{"compound": "ScInN2", "space_group": "R-3m", "method": "PET-OMat-S+D3(BJ) (machine-learned potential)", "enthalpy of formation [eV per atom]": -1.0}
{"compound": "ZrMoSi2", "space_group": "Pmm2", "method": "SCAN", "enthalpy of formation [eV per atom]": -0.3}
{"compound": "rhombohedral Pb2HfTiO6", "space_group": "R3m, No. 160", "method": "PBEsol", "calculated minimum direct band gap [eV]": 2.687}
{"compound": "orthorhombic Pb3Zr2TiO9", "space_group": "Amm2, No. 38", "system": "at 6 GPa", "method": "r²SCAN", "volume [Å3/atom]": 13}
{"compound": "rock-salt yttrium monoselenide", "system": "-1.2% biaxial strain in the (001) plane", "method": "MACE-MPA-0 (machine-learned potential)", "E_strain [meV/atom]": 4.595, "average in-plane stress (tensile positive) [GPa]": -2.630}
{"compound": "monoclinic Pt5Se4", "space_group": "P21/c, No. 14", "system": "-3% biaxial strain in the (001) plane", "lab value": "Pt5Se4 (P21/c): a = 6.577, b = 4.61, c = 11.122 Å (X-ray diffraction, on the paper's own axes); unstrained Pt5Se4 (luberoite, P21/c): density 13.02 g/cm³ (calculated from X-ray cell)", "method": "r²SCAN", "lattice parameter a [Å]": 6.416, "b-axis length [Å]": 4.518, "c lattice constant [Å]": 11.52, "mass per unit volume [g/cm^3]": 13.07, "mean nearest-neighbour (NN) spacing [Å]": 2.417, "distance from platinum to the closest atom in its first coordination shell [Å]": 2.406}
{"compound": "MgZn3SSe3", "space_group": "Pm", "system": "-2% biaxial strain in the (001) plane", "method": "LDA", "average electron effective mass [m_0]": 0.13}
{"compound": "tetragonal ScAlN2", "space_group": "P4/mmm, No. 123", "system": "-1% biaxial strain in the (001) plane", "method": "rSCAN", "calculated band-gap energy [eV]": 1.1}
{"compound": "orthorhombic Hf3SnO8", "space_group": "Amm2, No. 38", "method": "r²SCAN", "remark": "doubtful: it includes the strain energy of another functional's geometry", "enthalpy of formation [eV per atom]": -3.3}
{"compound": "tetragonal YPbPS", "space_group": "P4/mmm, No. 123", "system": "-1.2% biaxial strain in the (001) plane", "method": "r²SCAN", "volume [Å3/atom]": 24}
{"compound": "ScInO3", "space_group": "R32", "system": "-4.5% biaxial strain in the (0001) plane", "method": "RPBE", "E_strain [meV/atom]": 51.87, "average in-plane stress (tensile positive) [GPa]": -14.60}
{"compound": "Re2S3Se", "space_group": "P3m1", "system": "on the lattice of W2S3Se", "method": "revTPSS", "calculated band-gap energy [eV]": 0.0}
{"compound": "cubic In2NiSn", "space_group": "Fm-3m, No. 225", "method": "PBE", "volume [Å3/atom]": 22}
{"compound": "tetragonal Co2IrPd2Si5", "space_group": "P4mm, No. 99", "method": "PBEsol", "volume [Å3/atom]": 12}
{"compound": "diopside (CaMgSi2O6)", "space_group": "C2/c", "system": "+1.5% uniaxial strain along [010], other dimensions held", "method": "PBE", "E_strain [meV/atom]": 1.196, "applied uniaxial stress (σ > 0 for tension) [GPa]": 2.306}
{"compound": "rhombohedral Sn3PbSi", "space_group": "R3m, No. 160", "method": "PBE", "mass per unit volume [g/cm^3]": 5.704, "mean nearest-neighbour (NN) spacing [Å]": 2.763, "lattice parameter a [Å]": 4.572, "c lattice constant [Å]": 57.07, "Pb-site bond length averaged over the 4 nearest neighbours [Å]": 2.879}